First-principles data

Compound & Symmetry & System & observed & Method & Result \\
\hline
GaAl4NAs4 & Cm & - & - & DFT-r2SCAN & lattice parameter a 12.71 Å; unit cell dimension b 3.826 Å; unit-cell parameter c 9.399 Å \\
LiNbO2 & P63/mmc & Se substituting for O, 6.25% Se & - & DFT-HSE06 & lattice parameter a 2.926 Å; unit-cell parameter c 11.02 Å; average distance from the dopant site to its 6 nearest neighbors 2.440 Å; relative change in mean atomic volume 8.406 % \\
NaTmS2 & R-3m, rhombohedral & - & a = 3.915, c = 19.88 Å (α-NaFeO2 type, X-ray diffraction) & DFT-PBEsol & lattice parameter a 3.908 Å; unit-cell parameter c 19.60 Å; theoretical density 4.918 g/cm3; avg. NN distance r_NN 2.740 Å; minimum atomic pair distance r_min 2.691 Å \\
CuMnGaS3 & P1, triclinic & - & - & DFT-PBEsol & lattice parameter a 3.767 Å; unit cell dimension b 5.360 Å; unit-cell parameter c 6.529 Å; theoretical density 4.136 g/cm3; avg. NN distance r_NN 2.276 Å; S–neighbour distance averaged over the 4 closest atoms 2.313 Å \\
KNaNbOF5 & P4/nmm, tetragonal & - & a = 5.914, c = 8.511 Å (single crystal, 100 K, single-crystal X-ray diffraction) & DFT-r2SCAN & lattice parameter a 5.900 Å; unit-cell parameter c 8.486 Å \\
TiMo3Se7Te & P1 & Cl substituting for Se (site 3 of 7), 1 in 14 & - & r²SCAN+D3(BJ) & lattice parameter a 3.354 Å; unit cell dimension b 5.848 Å; unit-cell parameter c 13.30 Å; average distance from the dopant site to its 3 nearest neighbors 2.484 Å; relative change in mean atomic volume -1.728 % \\
SnGe7 & Pm & P substituting for Ge (site 14 of 14), 3.57% P & - & DFT-r2SCAN & lattice parameter a 7.106 Å; unit cell dimension b 4.092 Å; unit-cell parameter c 13.37 Å; average distance from the dopant site to its 4 nearest neighbors 2.483 Å; relative change in mean atomic volume -0.047 % \\
V3B2 & P4/mbm, tetragonal & iridium replacing vanadium (Ir_{V}) (12-fold site), sublattice concentration 1/18 & - & DFT-r2SCAN & lattice parameter a 5.703 Å; unit-cell parameter c 3.015 Å; average distance from the dopant site to its 12 nearest neighbors 2.517 Å; relative change in mean atomic volume 0.341 % \\
Ag2CdSiS2Se2 & Fmm2, orthorhombic & oxygen replacing sulfur (OS), sublattice concentration 1/8 & - & DFT-r2SCAN & lattice parameter a 7.853 Å; unit cell dimension b 8.125 Å; unit-cell parameter c 11.70 Å; average distance from the dopant site to its nearest neighbor 1.627 Å; relative change in mean atomic volume -2.583 % \\
cubic antiperovskite Sr3SnO & - & sulfur replacing tin (SSn), sublattice concentration 1/8 & - & DFT-r2SCAN & lattice parameter a 5.127 Å; average distance from the dopant site to its 12 nearest neighbors 3.675 Å; relative change in mean atomic volume -1.198 % \\
CaAg5F8 & I-4, tetragonal & oxygen replacing fluorine (OF) (2-fold site), sublattice concentration 1/16 & - & DFT-PBEsol & lattice parameter a 6.896 Å; unit-cell parameter c 8.355 Å; average distance from the dopant site to its nearest neighbor 2.061 Å; relative change in mean atomic volume -0.095 % \\
SrPb3Ti4O12 & Amm2, orthorhombic & - & - & DFT-r2SCAN & lattice parameter a 7.733 Å; unit cell dimension b 7.717 Å; unit-cell parameter c 8.632 Å \\
PdPtSn & P-62m, hexagonal & zinc replacing tin (ZnSn) (next to 6 Pd and 3 Pt), sublattice concentration 1/9 & - & DFT-r2SCAN & lattice parameter a 7.302 Å; unit-cell parameter c 3.324 Å; average distance from the dopant site to its 9 nearest neighbors 2.705 Å; relative change in mean atomic volume -1.858 % \\
Sr3SbO6 & R-3, rhombohedral & potassium replacing strontium (KSr) (site 1 of 2), sublattice concentration 1/12 & - & DFT-r2SCAN & lattice parameter a 6.055 Å; unit-cell parameter c 14.72 Å; average distance from the dopant site to its 6 nearest neighbors 2.632 Å; relative change in mean atomic volume 0.839 % \\
Sr2RhCuO6 & - & (100) film, about 10 Å thick & - & DFT-PBEsol & lattice parameter a 5.236 Å; unit cell dimension b 8.659 Å; avg. NN distance r_NN 1.997 Å; out-of-plane distance between the outermost atoms 9.880 Å \\
MgPd2Au5 & Pbam, orthorhombic & zinc replacing gold (ZnAu) (site 3 of 3), sublattice concentration 1/20 & - & DFT-r2SCAN & lattice parameter a 5.706 Å; unit cell dimension b 11.41 Å; unit-cell parameter c 4.071 Å; average distance from the dopant site to its 12 nearest neighbors 2.827 Å; relative change in mean atomic volume -0.614 % \\
La2Ir4Sn3Sb & C222, orthorhombic & - & - & DFT-PBEsol & lattice parameter a 6.344 Å; unit cell dimension b 6.353 Å; unit-cell parameter c 10.67 Å \\
NbTe2 & Cm, monoclinic & - & NbTe2 (C2/m): density 7.6 g/cm³ & r²SCAN+D3(BJ) & lattice parameter a 6.378 Å; unit cell dimension b 3.682 Å; unit-cell parameter c 7.184 Å; theoretical density 7.176 g/cm3; avg. NN distance r_NN 2.795 Å; Te–neighbour distance averaged over the 3 closest atoms 2.796 Å \\
Mg4Rh2Ag3 & P-3m1 & - & - & DFT-r2SCAN & lattice parameter a 4.455 Å; unit-cell parameter c 8.502 Å; theoretical density 7.121 g/cm3; avg. NN distance r_NN 2.731 Å; minimum atomic pair distance r_min 2.718 Å \\
Ru7B3 & P6_3mc, hexagonal & cadmium replacing ruthenium (CdRu) (site 1 of 3), sublattice concentration 1/28 & - & DFT-r2SCAN & lattice parameter a 7.512 Å; unit-cell parameter c 4.694 Å; average distance from the dopant site to its 3 nearest neighbors 2.387 Å; relative change in mean atomic volume 1.188 % \\
MgZrAuIn & F-43m, cubic & - & - & DFT-r2SCAN & lattice parameter a 6.864 Å; theoretical density 8.777 g/cm3; avg. NN distance r_NN 2.972 Å; Au–neighbour distance averaged over the 8 closest atoms 2.972 Å \\
TlSe-type In0.5Ga0.5Te & - & carbon replacing gallium (CGa), sublattice concentration 1/8 & - & DFT-r2SCAN & lattice parameter a 8.555 Å; unit-cell parameter c 6.685 Å; average distance from the dopant site to its 4 nearest neighbors 2.267 Å; relative change in mean atomic volume -1.230 % \\
CaIn6Ga & P4/mmm, tetragonal & - & - & DFT-r2SCAN & lattice parameter a 6.818 Å; unit-cell parameter c 4.363 Å \\
CaPb2O2Cl2 & - & sheet & - & DFT-HSE06 & lattice parameter a 3.862 Å; unit cell dimension b 12.81 Å; out-of-plane distance between the outermost atoms 3.755 Å \\